Simulation summary

## ordered NaAlS0.5Te0.5Se (space group C2, monoclinic)
hybrid DFT (HSE06) results
conduction-band effective mass: 0.24 m0

## LuTaO4 (space group I41/a)
DFT (r2SCAN) results
remark: without LO-TO splitting
maximum zone-center phonon frequency (no LO-TO splitting): 816 cm-1

## ordered Si0.5Ge0.5 (space group R-3m, rhombohedral), +1.5% biaxial strain parallel to (0001), zero out-of-plane strain
Tersoff (force field) results
energy difference ΔE with respect to the unstrained lattice: 6.324 meV per atom
average in-plane normal stress (+ tensile, − compressive): 3.077 GPa

## Cd6S5Se (space group Pmm2, orthorhombic)
PET-MAD-S 1.6 (machine-learned potential) results
Hill shear modulus: 14.73 GPa
Hill Young's modulus E_H: 40.77 GPa
Hill-averaged Poisson ratio: 0.384
polycrystalline longitudinal sound velocity: 4.004 km/s
shear sound speed (polycrystalline): 1.737 km/s
Debye temperature Θ_D from the average sound velocity: 197.4 K

## SrSnN2 (space group I-42d, tetragonal)
DFT-PBEsol results
V/N: 16.7 A^3/atom

## NbVRuC (space group P-3m1)
MACE-MPA-0 (machine-learned potential) results
bulk modulus K: 223 GPa

## TiPtSi (space group F-43m, cubic), at a pressure of 3 GPa
hybrid DFT (HSE06) results
calculated smallest direct gap: 2.665 eV

## Na2TlBiI6 (space group R3, rhombohedral)
vdW-DF-C09 results
hole effective mass (harmonic mean over directions): 0.730 m0

## InSbF6 (space group C2/m, monoclinic)
r2SCAN50 results
calculated energy band gap: 7.14 eV

## Fe6Co4NiPt (space group C2/m, monoclinic)
PET-OMat-S (machine-learned potential) results
min. optical phonon freq. at Γ (imag. as negative): -87.70 cm-1

## CaAgGa2Ge (space group I4mm, tetragonal)
DFT-PBEsol results
remark: without LO-TO splitting
maximum zone-center phonon frequency (no LO-TO splitting): 226 cm-1

## ScPtPd2 (space group P4/mmm, tetragonal), at a pressure of 10 GPa
HSE12 results
V/N: 14.9 A^3/atom

## HgSiF6 (space group R-3, rhombohedral)
hybrid DFT (HSE06) results
calculated energy band gap: 5.31 eV

## Sc3Zr2TiCo6 (space group Cmmm, orthorhombic), (001) biaxial strain, ε = +1.2%
DFT-PBEsol results
DOS within ~0.4 eV of E_F: 0.795 states/eV per atom
spin polarization near E_F: 5.00 %
highest spin magnetic moment among all atomic sites: 0.570 μ_B
energy difference ΔE with respect to the unstrained lattice: 2.852 meV per atom
average in-plane normal stress (+ tensile, − compressive): 2.883 GPa

## Ag2AlBTe3Se (space group P1, triclinic)
PET-OMAD-S (machine-learned potential) results
bulk modulus K: 56 GPa

## MnS2 (space group R-3m)
r2SCAN+rVV10 results
remark: without LO-TO splitting
maximum zone-center phonon frequency (no LO-TO splitting): 386 cm-1
experimental value: MnS2 (pyrite, Pa-3): highest zone-centre phonon 480 cm⁻¹ (powder, Raman scattering in diamond anvil cell)